First-principles data

Calculations on ordered SrZr0.5Ti0.5O3 [P4/mmm, tetragonal] with MACE-MPA-0 (machine-learned potential) yield a volume per atom of 13.5 A^3/atom.

With RPBE, we obtain for B2 ruthenium monosilicide a volume per atom of 12.9 A^3/atom.

With LAK, we obtain for Ge2PbSn [R3m, rhombohedral] a volume per atom of 32.6 A^3/atom.

Calculations on nickel(II) oxide [R-3m, rhombohedral] with PBEsol+U yield a volume per atom of 9.0 A^3/atom. In the lab, NiO (Fm-3m) shows a volume of 9.12 Å³/atom (diffraction).

Calculations on AlC5Ta3Zr [R3m, rhombohedral] ([0001] axis strained uniaxially by -1.5%) with MACE-MPA-0 (machine-learned potential) yield a volume per atom of 11.2 A^3/atom.

With GGA-PBEsol, we obtain for titanium mononitride ([001] axis strained uniaxially by +0.8%) a volume per atom of 9.4 A^3/atom. In the lab, unstrained TiN (Fm-3m) shows a volume of 9.51 Å³/atom (diffraction).

With r²SCAN, we obtain for ordered PbS0.5Se0.5 [P-1, triclinic] a volume per atom of 28.0 A^3/atom.

With MACE-MPA-0 (machine-learned potential), we obtain for FeMnNi2 [P4/mmm, tetragonal] a volume per atom of 11.6 A^3/atom.

Calculations on Mg6N2PSb [P4/mmm, tetragonal] with GGA-PBEsol yield a volume per atom of 15.3 A^3/atom.

With DFT-LDA, we obtain for MgCuSbBr [P4/mmm] a volume per atom of 21.6 A^3/atom.

With MACE-MPA-0 (machine-learned potential), we obtain for tantala [I4/mmm, tetragonal] a volume per atom of 19.0 A^3/atom. Experiment gives Ta2O5 (Pmmm) a volume of 12.73 Å³/atom (diffraction).

Calculations on AgMgNSr [F-43m, cubic] with GGA-PBE yield a volume per atom of 19.7 A^3/atom.

With MACE-MPA-0 (machine-learned potential), we obtain for fluorite-type PtSn2 a volume per atom of 23.5 A^3/atom. Experimentally, it has a volume of 22.25 Å³/atom (diffraction).

With GGA-PBEsol, we obtain for delta′-dititanium nitride (at a pressure of 7.5 GPa) a volume per atom of 11.9 A^3/atom. Experimentally, Ti2N (I41/amd) at ambient pressure has a volume of 12.58 Å³/atom (diffraction).

With r²SCAN, we obtain for ordered Cd0.75Hg0.25Se [P3m1, trigonal] a volume per atom of 29.1 A^3/atom.

With GGA-PBEsol, we obtain for ordered Ba0.5Sr0.5O [Imma, orthorhombic] (chemically ordered, C2/m) a volume per atom of 19.5 A^3/atom.

With DFT-LDA, we obtain for indium(III) nitride (+0.8% (0001) biaxial strain) a volume per atom of 15.1 A^3/atom. Measurements on unstrained InN (P63mc) find a volume of 15.39 Å³/atom (diffraction).

Calculations on CTiZr2 [P63/mmc, hexagonal] (+1.6% (0001) biaxial strain) with PET-OMat-S (machine-learned potential) yield a volume per atom of 17.9 A^3/atom.

Calculations on AlLa2O6Sc [I4/m, tetragonal] (+3% (001) biaxial strain) with GGA-PBEsol yield a volume per atom of 12.4 A^3/atom.

With GGA-PBEsol, we obtain for Pb2ZrHfO6 [Pmm2] (-1% biaxial strain in the (001) plane) a volume per atom of 14.1 A^3/atom.

Calculations on S2SeZn3 [I-4m2, tetragonal] (-0.5% (001) biaxial strain) with DFT-LDA yield a volume per atom of 19.6 A^3/atom.

Calculations on Ti2Pt2GeSi [P-4m2] (-0.75% biaxial strain in the (001) plane) with PW91 yield a volume per atom of 17.5 A^3/atom.

With SevenNet-0 (machine-learned potential), we obtain for ordered Mg0.5Zn0.5S [R-3m, rhombohedral] a volume per atom of 17.2 A^3/atom.

Calculations on Ba2AlVS6 [P4/mmm] with GGA-PBE yield a volume per atom of 21.9 A^3/atom.